Simulation summary

When Pd<sub>3</sub>PtSi<sub>8</sub> (C2/m) is calculated with HISS, the atomic volume is 15.5 Å^3/atom.

When Ti<sub>5</sub>Ru (P6<sub>3</sub>/mmc) is calculated with PBEsol, the atomic volume is 16.2 Å^3/atom.

We ran r2SCAN on ordered Sc<sub>3</sub>Pt<sub>2</sub>Al<sub>0.5</sub>Ga<sub>0.5</sub> (C2/m) and found that its atomic volume is 18.9 Å^3/atom.

When SrTe<sub>3</sub> (P-42<sub>1</sub>m) is calculated with WC, the atomic volume is 31.2 Å^3/atom.

When BaMg<sub>2</sub>PtAu (I4mm) is calculated with PBEsol, the atomic volume is 23.3 Å^3/atom.

When K<sub>2</sub>PtSb<sub>2</sub> (Cmcm) is calculated with r2SCAN, the atomic volume is 33.2 Å^3/atom.

When Ni<sub>6</sub>Fe<sub>4</sub>CoPt (P1) is calculated with EAM (force field), the atomic volume is 11.2 Å^3/atom.

When ordered Sn<sub>0.25</sub>Ge<sub>0.5</sub>Si<sub>0.25</sub>SeS (P2) is calculated with revPBE0, the atomic volume is 28.5 Å^3/atom.

We ran PBEsol on Ca<sub>3</sub>V<sub>2</sub>O<sub>8</sub> (C2/m) and found that its atomic volume is 12.8 Å^3/atom.

We ran r²SCAN+D3(BJ) on ordered PdSe<sub>1.5</sub>S<sub>0.5</sub> (P-3m1) and found that its atomic volume is 19.2 Å^3/atom.

When AgSi2As3 (Cc) is calculated with PET-MAD-S 1.6 (machine-learned potential), the atomic volume is 22.4 Å^3/atom.

When Ta<sub>2</sub>Mo<sub>4</sub>C<sub>5</sub> (P1) is calculated with r2SCAN, the atomic volume is 11.6 Å^3/atom.

When Sr<sub>4</sub>Mg<sub>3</sub>Ag (P4/mmm) is calculated with r²SCAN+rVV10, the atomic volume is 34.3 Å^3/atom.

We ran r2SCAN on K4Mg4As2BiSb (I4mm) and found that its atomic volume is 29.7 Å^3/atom.

We ran r2SCAN on Ta<sub>2</sub>Nb<sub>5</sub>Pd (I4/mmm) and found that its atomic volume is 17.5 Å^3/atom.

We ran PBEsol on CdZnO2 (P1) and found that its atomic volume is 13.7 Å^3/atom.

We ran r²SCAN+D3(BJ) on BiI<sub>2</sub>Br (P1) and found that its atomic volume is 41.2 Å^3/atom.

When MgPd<sub>5</sub>Ga<sub>2</sub> (Fmmm) is calculated with PBEsol, the atomic volume is 14.6 Å^3/atom.

We ran PET-OMat-S (machine-learned potential) on Ti<sub>2</sub>MoAl<sub>8</sub>Ni (P3m1) and found that its atomic volume is 15.2 Å^3/atom.

When LaPd<sub>4</sub>AlIn (I-4m2) is calculated with vdW-DF2, the atomic volume is 20.5 Å^3/atom.

When La<sub>2</sub>SnI<sub>2</sub> (P-3m1) is calculated with HSE06+D3, the atomic volume is 41.0 Å^3/atom.

Experiment gives La2Ni3 (Cmce) a volume of 19.68 Å³/atom (diffraction). When La<sub>2</sub>Ni<sub>3</sub> (Cmce) is calculated with PBEsol, the atomic volume is 18.3 Å^3/atom.

We ran MACE-MPA-0 (machine-learned potential) on FeMnPtPd<sub>2</sub>Ni<sub>3</sub> (Pm) and found that its atomic volume is 13.4 Å^3/atom.

When Mo<sub>3</sub>MnRu<sub>2</sub> (P4/mmm) is calculated with MACE-MPA-0 (machine-learned potential), the atomic volume is 14.3 Å^3/atom.

In the lab, Lu2O3 (I213) shows a volume of 13.94 Å³/atom (diffraction). We ran MACE-MPA-0 (machine-learned potential) on A-type Lu<sub>2</sub>O<sub>3</sub> (P-3m1) and found that its atomic volume is 12.7 Å^3/atom.

We ran PBEsol on Ti<sub>3</sub>InN (C2/m) and found that its atomic volume is 14.7 Å^3/atom.

When Zr<sub>3</sub>SSe<sub>3</sub>Te<sub>2</sub> (Cm) is calculated with r²SCAN+D3(BJ), the atomic volume is 27.1 Å^3/atom.

When Pd3In (Fmmm) is calculated with vdW-DF3-opt2, the atomic volume is 16.0 Å^3/atom.

We ran PBEsol on BaAu<sub>2</sub>AgGa (I-4m2) and found that its atomic volume is 23.1 Å^3/atom.

When YZrP2 (R-3m) is calculated with r2SCAN, the atomic volume is 20.4 Å^3/atom.

We ran SevenNet-l3i5 (machine-learned potential) on ScNi<sub>2</sub>Ge<sub>2</sub> (I4/mmm) and found that its atomic volume is 15.1 Å^3/atom.

We ran PET-MAD-S 1.6 (machine-learned potential) on MgAg<sub>2</sub>Cu (I4/mmm) and found that its atomic volume is 16.0 Å^3/atom.